Benchmark for B13C2 (R-3m)

Thermal expansion at 300 K
- measured: 4.76 10⁻⁶/K (in the basal plane, 293 to 708 K, X-ray diffraction)
- measured: 4.4 10⁻⁶/K (along c, 293 to 708 K, X-ray diffraction)
- calculated, r²SCAN: 2.3 10⁻⁶/K

Lattice constant c
- measured: 12.19 Å (rhombohedral, hexagonal axes)
- calculated, GGA-PBE: 12.12 Å
- calculated, r²SCAN: 12.09 Å

Young's modulus
- measured: 475 GPa
- measured: 480 GPa
- calculated, HSE: 331 GPa
- calculated, r²SCAN: 399 GPa
- calculated, PET-MAD-S 1.6 (machine-learned potential): 284.3 GPa
- calculated, GGA-PBEsol: 375.2 GPa

Bulk modulus
- measured: 222 GPa (trigonal boron carbide, ordered, single crystal, 293 K, single-crystal XRD in diamond anvil cell)
- measured: 239 GPa (trigonal boron carbide, ordered, single crystal, 293 K, single-crystal XRD in diamond anvil cell)
- calculated, r²SCAN: 229 GPa
- calculated, PET-MAD-S 1.6 (machine-learned potential): 181 GPa
- calculated, the RPA on the bulk modulus (on r²SCAN's orbitals): 225 GPa
- calculated, GGA-PBEsol: 228.7 GPa
- calculated, HSE: 232.2 GPa

Lattice constant a
- measured: 5.67 Å
- measured: 5.633 Å (rhombohedral, 300 K, X-ray diffraction)
- calculated, GGA-PBE: 5.656 Å
- calculated, r²SCAN: 5.648 Å

Shear modulus
- measured: 203 GPa
- calculated, HSE: 131.1 GPa
- calculated, GGA-PBEsol: 153 GPa
- calculated, PET-MAD-S 1.6 (machine-learned potential): 114.8 GPa
- calculated, r²SCAN: 165 GPa